DFT results

crystal & space group & system & method & remark & result & observed \\
\hline
CoInTiZr & No. 99 & - & PET-OMat-S (machine-learned potential) & - & lowest optical phonon frequency at Γ (imaginary shown as negative) 91.75 1/cm & - \\
Zr3AlO & Cmcm & +1.5% biaxial strain in the (001) plane & SevenNet-l3i5 (machine-learned potential) & - & mean atomic volume 18 Å^3/atom & - \\
BeMnO$_2$ & No. 122 & - & HSE06 hybrid DFT & not the ground state & density 4.146 g/cm^3; avg. NN distance r$_{NN}$ 1.767 angstrom; lattice parameter along the a axis 4.437 angstrom; unit cell dimension c 7.808 angstrom; ⟨d⟩ from the Mn site to its 4 NNs 2.067 angstrom & - \\
Li2HgSiS2Se2 & Fmm2 & - & GW (G₀W₀@r2SCAN) & - & calculated bandgap energy 2.7 eV & - \\
Hf4InC2Bi & P-6m2 & - & GGA-PBEsol & - & optical reflectivity at a wavelength of 589 nm 49.68 %; refractive index at 589 nm 3.154; extinction coefficient κ (λ = 589 nm) 2.796; refractive index at 193 nm 1.567; extinction coefficient κ (λ = 193 nm) 2.361 & - \\
AgMo & No. 166 & - & EAM (force field) & - & bulk elastic modulus 130 GPa & - \\
Mn2AgSnTe4 & I-42m & - & MACE-MPA-0 (machine-learned potential) & without LO-TO splitting & highest phonon wavenumber at q = 0 (without LO–TO splitting) 164 1/cm & - \\
AgAlCuMn & No. 216 & (001) biaxial strain, ε = +1% & mBEEF & - & magnetic moment 1.0 Bohr magnetons per atom & - \\
orthorhombic tridymite (silica) & No. 20 & uniaxial strain ∥ [100]: -2% & GGA-PBEsol & - & mean atomic volume 15 Å^3/atom & unstrained SiO2 (C2221): volume = 15.08 Å³/atom (diffraction) \\
Co$_2$GeSi$_2$V & No. 123 & - & r2SCAN meta-GGA & - & mean atomic volume 12 Å^3/atom & - \\
Co$_2$Ga$_2$Lu & No. 139 & - & LDA (VWN) & - & calculated bandgap energy 0.0 eV & - \\
Hf$_2$NbS$_5$Te & No. 8 & -1.5% axial strain along [100] at fixed cross-section & rev-vdW-DF2 & - & calculated bandgap energy 0.0 eV & - \\
lanthanum tantalate (LaTaO$_4$) & No. 61 & (001) biaxial strain, ε = +1.2% & HSE06 hybrid DFT & - & lattice parameter along the a axis 7.619 angstrom; b 7.992 angstrom; unit cell dimension c 11.02 angstrom; density 7.598 g/cm^3; avg. NN distance r$_{NN}$ 2.028 angstrom; smallest first-neighbour distance of tantalum 1.916 angstrom & LaTaO4 (Pbca): a = 7.464, b = 7.829, c = 11.218 Å (diffraction, on the paper's own axes) \\
Ti$_2$W$_7$ & No. 164 & - & r2SCAN meta-GGA & - & density 16.07 g/cm^3; avg. NN distance r$_{NN}$ 2.697 angstrom; lattice parameter along the a axis 4.487 angstrom; unit cell dimension c 8.193 angstrom; ⟨d⟩ from the Ti site to its 14 NNs 2.923 angstrom & - \\
F$_6$GaK$_2$Li & No. 225 & - & DD-r2SCANH & - & calculated minimum direct band gap 12.66 eV & - \\
ordered Mg$_{0.5}$Zn$_{0.5}$Se$_{0.25}$Te$_{0.75}$ & No. 115 & - & PBEsol0 & - & lowest photon energy hν with α ≥ 10 μm⁻¹ 3.832 eV; optical reflectivity at a wavelength of 589 nm 17.72 %; refractive index at 589 nm 2.454; extinction coefficient κ (λ = 589 nm) 0.000; refractive index at 193 nm 2.385; extinction coefficient κ (λ = 193 nm) 2.438 & - \\